DFT results

When Cs2PdI6 (space group Fm-3m) (-2% uniaxial strain along [110]) is calculated with GGA-PBEsol (remark: without LO-TO splitting), the highest optical phonon frequency at Γ is 202 1/cm. We ran PET-OMat-S (machine-learned potential) on the Nb-Ni-Zn compound Nb6NiZn (space group Pm-3, cubic) (remark: without LO-TO splitting) and found that its highest optical phonon frequency at Γ is 261 1/cm. When hexagonal Y2O2S (space group P-3m1, trigonal) is calculated with MACE-MPA-0 (machine-learned potential) (remark: without LO-TO splitting), the highest optical phonon frequency at Γ is 410 1/cm. Experiment gives MoSSe (Janus 2H-type monolayer, P3m1) a highest zone-centre phonon of 444 cm⁻¹ (monolayer, 10 K, Raman). We ran DFT-LDA on MoSSe (space group P-6m2) (+1.5% biaxial strain in the (0001) plane, other dimensions held) (remark: without LO-TO splitting) and found that its highest optical phonon frequency at Γ is 455 1/cm. When As2Se3 (space group R-3m, rhombohedral) is calculated with PBE+D3 (remark: without LO-TO splitting), the highest optical phonon frequency at Γ is 251 1/cm. When the cadmium magnesium sulfide Cd2MgS3 (space group P3m1, trigonal) is calculated with GGA-PBEsol (remark: without LO-TO splitting), the highest optical phonon frequency at Γ is 355 1/cm. We ran PET-OMat-S (machine-learned potential) on the hafnium tungsten oxide Hf3WO8 (space group P-4m2, tetragonal) (remark: without LO-TO splitting) and found that its highest optical phonon frequency at Γ is 657 1/cm. We ran PET-OMat-S (machine-learned potential) on the bismuth aluminum oxide BiAlO3 (space group P6_3/mmc, hexagonal) (keeping the InAlO3 lattice) (remark: without LO-TO splitting) and found that its highest optical phonon frequency at Γ is 961 1/cm. We ran MACE-MPA-0 (machine-learned potential) on the cobalt nickel silicide Co2NiSi6 (space group I4/mmm, tetragonal) (ε_[100] = +2%, uniaxial) (remark: without LO-TO splitting) and found that its highest optical phonon frequency at Γ is 366 1/cm. We ran GGA-PBEsol on the Cu-Al compound CuAl3 (space group C2/m, monoclinic) (ε_[100] = -1.2%, uniaxial) (remark: without LO-TO splitting) and found that its highest optical phonon frequency at Γ is 370 1/cm. When the lithium indium chloride LiInCl4 (space group R-3m, rhombohedral) (at p = 2 GPa) is calculated with GGA-PBE (remark: without LO-TO splitting), the highest optical phonon frequency at Γ is 326 1/cm. When BiRuAl2O6 (space group R3) is calculated with PET-OMat-S (machine-learned potential) (remark: without LO-TO splitting), the highest optical phonon frequency at Γ is 657 1/cm. When InGaAlP3 (space group P3m1) (-0.75% uniaxial strain along [1-100]) is calculated with GGA-PBE (remark: without LO-TO splitting), the highest optical phonon frequency at Γ is 422 1/cm. When PbAlS2F (space group P4/mmm, tetragonal) is calculated with PBE+D3 (remark: doubtful; without LO-TO splitting), the highest optical phonon frequency at Γ is 405 1/cm. We ran PET-OMAD-S (machine-learned potential) on ZrTi3Si3Ge (space group Pm, monoclinic) (remark: without LO-TO splitting) and found that its highest optical phonon frequency at Γ is 436 1/cm. When the Li-Ir compound LiIr (space group P-6m2, hexagonal) (applied [0001]–[11-20] shear of +6.75%) is calculated with GGA-PBEsol (remark: without LO-TO splitting), the highest optical phonon frequency at Γ is 464 1/cm. We ran SevenNet-0 (machine-learned potential) on K3NaSe2O6 (space group P-3, trigonal) (remark: without LO-TO splitting) and found that its highest optical phonon frequency at Γ is 791 1/cm. We ran SevenNet-l3i5 (machine-learned potential) on Al3As3N8 (space group Pm, monoclinic) (remark: without LO-TO splitting) and found that its highest optical phonon frequency at Γ is 940 1/cm. We ran GGA-PBE on a two-dimensional crystal of rhodium oxide RhO2 (+1% in-plane biaxial strain) (remark: without LO-TO splitting) and found that its highest optical phonon frequency at Γ is 514 1/cm. We ran GGA-PBE on PtCu2 (space group P-3m1) (+1.5% biaxial strain in the (0001) plane) (remark: without LO-TO splitting) and found that its highest optical phonon frequency at Γ is 234 1/cm. Experimentally, unstrained CdTe (F-43m) has a highest zone-centre phonon of 141 cm⁻¹ (Raman scattering). When zinc-blende CdTe (space group F-43m, cubic) (ε_[001] = +2.4%, uniaxial) is calculated with AM05 (remark: without LO-TO splitting), the highest optical phonon frequency at Γ is 138 1/cm. We ran PET-OMat-S+D3(BJ) (machine-learned potential) on Sn3GeS2Se6 (space group P-3m1, trigonal) (remark: without LO-TO splitting) and found that its highest optical phonon frequency at Γ is 327 1/cm. When the tantalum vanadium oxide Ta3VO10 (space group Amm2, orthorhombic) (applied [001]–[100] shear of +4.5%) is calculated with GGA-PBEsol (remark: without LO-TO splitting), the highest optical phonon frequency at Γ is 1014 1/cm. We ran PET-OMat-S (machine-learned potential) on VCrP8 (space group C2) (remark: without LO-TO splitting) and found that its highest optical phonon frequency at Γ is 482 1/cm.